First-principles data

## Zn3Pt3Si2 (space group No. 47), at 12 GPa
DFT-PBEsol results
cell volume per atom: 13.2 Å^3/atom

## Li4ScCo3O8 (space group No. 166)
PBE+U results
cell volume per atom: 8.7 Å^3/atom

## cubic SrZrO3 (space group Pm-3m)
SevenNet-l3i5+D3(BJ) (machine-learned potential) results
cell volume per atom: 14.6 Å^3/atom
observed: SrZrO3 (Pnma): volume 13.79 Å³/atom (diffraction)

## TiNbC2 (space group P4/mmm)
PW91 results
cell volume per atom: 10.7 Å^3/atom

## Cs3Bi2 (space group No. 15), -0.5% uniaxial deformation along [100]
DFT-PBEsol results
cell volume per atom: 49.5 Å^3/atom
observed: unstrained Cs3Bi2 (C2/c): volume 50.91 Å³/atom (293 K, diffraction)

## BaPbHfZrO6 (space group Pmmm), -1% uniaxial strain along [010]
DFT-r2SCAN results
cell volume per atom: 14.4 Å^3/atom

## GeSi4C4Sn (space group No. 156), +2% (10-10) biaxial strain
DFT-PBEsol results
cell volume per atom: 13.5 Å^3/atom

## KTi2CP (space group No. 99)
DFT-PBEsol results
cell volume per atom: 21.5 Å^3/atom

## YSc4N5 (space group No. 71)
PET-MAD-S 1.6 (machine-learned potential) results
cell volume per atom: 12.0 Å^3/atom

## ordered GaP0.75As0.25 (space group No. 115), -1.6% (001) biaxial strain
r²SCAN+D3(BJ) results
cell volume per atom: 20.5 Å^3/atom

## Al2SbBi (space group No. 115)
SevenNet-l3i5 (machine-learned potential) results
cell volume per atom: 32.1 Å^3/atom

## In2Al4AsPSb4 (space group No. 156)
PET-OMAD-S+D3(BJ) (machine-learned potential) results
cell volume per atom: 27.2 Å^3/atom

## CaPb2 (space group No. 194)
DFT (LDA) results
cell volume per atom: 29.1 Å^3/atom

## Sc3CuS3Te2 (space group No. 189)
PET-OMAD-S (machine-learned potential) results
cell volume per atom: 31.9 Å^3/atom

## ordered HgS0.5Se0.5 (space group No. 156)
DFT-PBE results
cell volume per atom: 28.9 Å^3/atom

## TaMo3S8 (space group No. 187)
PBE+D3(BJ) results
cell volume per atom: 17.6 Å^3/atom

## InSe (space group No. 216)
PBE+D3 results
cell volume per atom: 34.9 Å^3/atom

## NiCuAl2 (space group No. 10), +1% (001) biaxial strain
EAM (force field) results
remark: doubtful: it relaxed to a cell whose proportions differ from the given one's by over 8%
cell volume per atom: 14.3 Å^3/atom

## ordered Ga0.5Al0.5N (space group No. 160), +1% (0001) biaxial strain
DFT-PBE results
cell volume per atom: 11.4 Å^3/atom

## HfTa3O8 (space group No. 123)
DFT-PBE results
cell volume per atom: 10.6 Å^3/atom

## Ga2AlInSe6 (space group No. 8)
DFT-r2SCAN results
cell volume per atom: 25.0 Å^3/atom

## YNi2B2C (space group No. 139), -1% (001) biaxial strain
DFT-PBE results
cell volume per atom: 10.8 Å^3/atom

## 15R-ZnS
DFT-PBEsol results
cell volume per atom: 19.2 Å^3/atom
observed: volume 19.85 Å³/atom (15-layer polytype, diffraction)

## Sr2WO4 (space group No. 139)
PET-OMat-S (machine-learned potential) results
cell volume per atom: 15.2 Å^3/atom